Simulation summary

## Ca2LaScCu2Se6 (Pm), superlattice with a 1 + 1 repeat
HSE06 results
volume: 24.2 Å³ per atom

## V2SiGeO4 (R-3m), 1 + 1 superlattice
PET-OMat-S (machine-learned potential) results
remark: doubtful: it relaxed to a cell whose proportions differ from the given one's by over 8%
volume: 12.2 Å³ per atom

## Au3Sn (Imm2)
r2SCAN results
volume: 19.5 Å³ per atom

## AuCuAgS2 (P4/mmm), superlattice with a 1 + 1 repeat
MS0 results
volume: 19.5 Å³ per atom

## TaNbPt (Fmmm)
r2SCAN results
volume: 17.6 Å³ per atom

## Ni4CuAu (P-3m1), superlattice with a 1 + 1 repeat
PBEsol results
volume: 11.9 Å³ per atom

## AgNiIn2 (P-6m2)
PBEsol results
volume: 17.8 Å³ per atom

## TiNbAl2 (P4/mmm), 1 + 1 superlattice
PBEsol results
volume: 16.1 Å³ per atom

## A-type yttrium oxide (P-3m1)
PBEsol results
volume: 13.2 Å³ per atom
experimental value: Y2O3 (Ia-3): volume = 15.07 Å³/atom (298 K, diffraction)

## Pd2Pt2CoNi (P4mm), superlattice with a 1 + 1 repeat
PBEsol results
volume: 13.5 Å³ per atom

## ordered Ba2Zn0.5Cd0.5 (P4/nmm), superlattice with a 2 + 2 repeat
PBEsol results
volume: 41.7 Å³ per atom

## HgCu2SbSe2S2 (Fmm2), 1 + 1 superlattice
r2SCAN results
volume: 23.7 Å³ per atom

## Pb2H2O2ClBr (P3m1)
MACE-MPA-0 (machine-learned potential) results
volume: 20.4 Å³ per atom

## LiTlCl4 (C2/m)
rev-vdW-DF2 results
volume: 24.0 Å³ per atom

## ordered Ba0.5Sr0.5Zn2Bi2 (Pmmn), superlattice with a 2 + 2 repeat
r2SCAN results
volume: 27.9 Å³ per atom

## Sb3TeS (P2/m), superlattice with a 1 + 1 repeat
PET-OMat-S (machine-learned potential) results
volume: 29.4 Å³ per atom